First-principles data

tetragonal MnFeCoNi [No. 119] | MACE-MPA-0 (machine-learned potential) | lowest Γ-point phonon frequency excluding acoustic modes (imaginary reported as negative) 159.0 1/cm
MgGaF5 [C2/c] | DFT-PBEsol | harmonic mean of the directional hole effective masses 3.512 mₑ
monoclinic ordered InBr<sub>0.8</sub>I<sub>0.2</sub> [No. 12] | DFT-r2SCAN | calculated electronic band gap 1.46 eV
C12H8AuN5O3 [C2], -1.5% biaxial strain in the (001) plane | r2SCAN+D3(BJ) | maximum distance from C to its first-shell neighbors 1.419 Å
Ag2PbHfO4 [P-6m2] | PET-OMat-S (machine-learned potential) (remark: without LO-TO splitting) | highest optical phonon frequency at Γ 640 1/cm
orthorhombic AgCu<sub>2</sub>GaS<sub>4</sub> [No. 31] | DFT-PBEsol | volume per atom 18.8 Å³ per atom
triclinic AlSe<sub>2</sub> [No. 2] | rev-vdW-DF2 | calculated E<sub>g</sub>^dir 0.932 eV
Mg2Hf2Mn [I4/mmm] | DFT-PBEsol (remark: doubtful) | near-Fermi-level density of states (DOS, window half-width ≈ 0.2 eV) 0.622 states/eV per atom
rhombohedral InGa<sub>3</sub>Al<sub>3</sub>As<sub>7</sub> [No. 160], (0001) plane strained biaxially by -1.5% | DFT-r2SCAN | electron band mass 0.08 mₑ
monoclinic RbVP<sub>2</sub>O<sub>8</sub> [No. 12] | AM05 | volume per atom 14.8 Å³ per atom [expt.: RbVP2O8 (P21/c): volume 14.31 Å³/atom (diffraction)]
trigonal Ga<sub>6</sub>NP<sub>5</sub> [No. 156], (0001) plane strained biaxially by +0.5% | SCAN+rVV10 | calculated electronic band gap 0.00 eV
monoclinic C<sub>4</sub>OS<sub>5</sub> [No. 7], external pressure of 2 GPa | DFT (LDA) | harmonic mean of the directional hole effective masses 1.585 mₑ
ZrMnGe [I4/mmm] | PBEsol+SOC | magnetic moment per atom 0.58 Bohr magnetons per atom
Pb2HgSnTe4 [P2/m] | SevenNet-l3i5 (machine-learned potential) | volume per atom 33.2 Å³ per atom
HfSTe [P21/m] | DFT-r2SCAN (remark: doubtful: it includes the strain energy of another functional's geometry) | ΔE (vs. R-3m phase) -16.01 meV per atom
cubic hafnium(IV) nitride [No. 220], [111] axis strained uniaxially by +1.2% | PET-OMat-S (machine-learned potential) | volume per atom 10.9 Å³ per atom [expt.: unstrained Hf3N4 (I-43d): volume 10.75 Å³/atom (diffraction)]
hexagonal yttrium monocarbide (YC) [No. 194] | DFT-r2SCAN | volume per atom 16.7 Å³ per atom
orthorhombic Ba<sub>2</sub>SrAu [No. 59] | SG4 (remark: doubtful: it includes the strain energy of another functional's geometry) | formation energy -0.29 eV atom⁻¹
tetragonal Hf<sub>4</sub>AgIn<sub>3</sub> [No. 139], (100) plane strained biaxially by +1% | optB88-vdW | near-Fermi-level density of states (DOS, window half-width ≈ 0.2 eV) 0.782 states/eV per atom
tetragonal AgH<sub>4</sub>WNTe<sub>4</sub> [No. 82] | DFT (LDA) (remark: doubtful: it includes the strain energy of another functional's geometry) | formation energy -0.14 eV atom⁻¹
tetragonal potassium hexaiodotellurate (K<sub>2</sub>TeI<sub>6</sub>) [No. 87] | DFT-PBEsol | volume per atom 40.5 Å³ per atom
cubic WCo [No. 221] | DFT-PBEsol (remark: not the ground state) | calculated electronic band gap 0.00 eV
Au5In2Sn [I4/mmm] | DFT-r2SCAN | volume per atom 20.1 Å³ per atom
Pb3SnSe2Te2 [P4mm] | DFT-PBEsol | electron band mass 0.36 mₑ